compound	space group	case	functional	remark	result	observed
CaMnF2I2	R-3m	on the lattice of CaHgF2I2	DFT-PBE	-	largest spin moment on one atom 4.442 μB	-
Co6BP	C2	-	DFT-PBE	-	largest spin moment on one atom 1.380 μB	-
V6Cu6B (vanadium copper boride)	Fd-3m	-	DFT-PBE	-	largest spin moment on one atom 0.000 μB	-
Sr3HfMoO7 (strontium hafnium molybdenum oxide)	I4mm	-	WC	doubtful	largest spin moment on one atom 0.005 μB	-
V2MoReSeS7	-	nanosheet, on the lattice of W2MoReSeS7	HSEsol	-	largest spin moment on one atom 0.748 μB	-
CdCuMnO4 (cadmium copper manganese oxide)	Cmcm	-	PBE+U	-	largest spin moment on one atom 3.080 μB	-
CsVMo2O8 (cesium vanadium molybdenum oxide)	P-3m1	-	PBE+U	-	largest spin moment on one atom 1.764 μB	-
BaSrFeBiO6	F-43m	+2.4% biaxial strain in the (001) plane	DFT-PBEsol	not the ground state	largest spin moment on one atom 2.502 μB; energy relative to the unstrained cell 12.62 meV/atom; mean in-plane stress, positive in tension 6.098 GPa	-
LuV4Si2 (lutetium vanadium silicide)	P4_2/mnm	-	DFT-PBE	-	largest spin moment on one atom 0.000 μB	-
Sr2VRuO6 (strontium vanadium ruthenium oxide)	P-1	-	PBE+U	-	largest spin moment on one atom 1.420 μB	-
MgCo7O8 (magnesium cobalt oxide)	P3m1	+1.5% uniaxial strain along [0001]	DFT-PBE	not the ground state	largest spin moment on one atom 2.552 μB; energy relative to the unstrained cell 1.149 meV/atom; uniaxial stress, positive in tension 2.156 GPa	-
AgCrSeTe	R3m	-1.5% biaxial strain in the (0001) plane	DFT (LDA)	-	largest spin moment on one atom 2.764 μB; mean in-plane stress, positive in tension -1.411 GPa	-
Ca2VSi2O8	P4bm	-	PBE+U	-	largest spin moment on one atom 1.040 μB	-
MnBi2Se4	C2/m	-1.5% biaxial strain in the (001) plane	DFT-r2SCAN	-	largest spin moment on one atom 4.343 μB	unstrained MnBi2Se4 (C2/m): ordered moment = 3.45 μB (single crystal, for Mn, 4.2 K, single-crystal neutron diffraction)
CaFe2S4	I41/amd	-	DFT-r2SCAN	doubtful: the result may owe much to the strain of another method's geometry	largest spin moment on one atom 3.275 μB	-
Gd4Ni13C4 (gadolinium nickel carbide)	Cmmm	-	PBE+U	-	largest spin moment on one atom 6.910 μB	-
Mg2MnP2O8	P2_1/c	-	DFT-r2SCAN	-	largest spin moment on one atom 4.600 μB	-
PbMnF5 (lead manganese fluoride)	C2/c	-	DFT-r2SCAN	-	largest spin moment on one atom 3.750 μB	-
CdCoVO4	Pmmn	-	PBE+U	-	largest spin moment on one atom 2.670 μB	-
Li4Nb3Mn3Te2O16	Cm	-	DFT-HSE06	not the ground state	largest spin moment on one atom 4.160 μB	-
Ca2RuO4 (calcium ruthenium oxide)	Cmce	-	HSEsol	-	largest spin moment on one atom 1.510 μB	Ca2RuO4 (Pbca): ordered moment = 1.3 μB (for Ru, by neutron diffraction, on a powder)
1T-MnTe2	-	-	DFT-HSE06	-	largest spin moment on one atom 3.891 μB	MnTe2 (pyrite, Pa-3): ordered moment = 5 μB (for Mn)
CrCl3 (chromium chloride)	-	nanosheet, +1.5% biaxial strain in its plane	DFT-HSE06	-	largest spin moment on one atom 2.764 μB	-
Au2Mn2OF6	Fd-3m	-	PBE+U	-	largest spin moment on one atom 4.380 μB	-
Y3Ni7B2	P63/mmc	-	DFT-PBE	-	largest spin moment on one atom 0.000 μB	-
Sr3Fe2VO8 (strontium iron vanadium oxide)	P1	-	DFT-r2SCAN	-	largest spin moment on one atom 4.000 μB	-
Cu2MgMn3O8	R-3m	-	rSCAN	-	largest spin moment on one atom 3.034 μB	-
CdMn3Te4 (cadmium manganese telluride)	P-3m1	at 1.5 GPa	DFT-PBE	-	largest spin moment on one atom 3.952 μB	-
MnSe (manganese selenide)	Cmc2_1	-	DFT-PBEsol	-	largest spin moment on one atom 3.917 μB	-
GdVO4	I41/amd	-	DFT-PBE	-	largest spin moment on one atom 6.778 μB	-
InSbNi2O6	R3	+1% biaxial strain in the (0001) plane	DFT-r2SCAN	-	largest spin moment on one atom 1.604 μB	unstrained InSbNi2O6 (trigonal corundum-related Ni3TeO6 type, R3): ordered moment = 1.89 μB (for Ni, 1.7 K, neutron powder diffraction)
EuZn3Sn8	I41/amd	-	PBE+U	-	largest spin moment on one atom 6.770 μB	-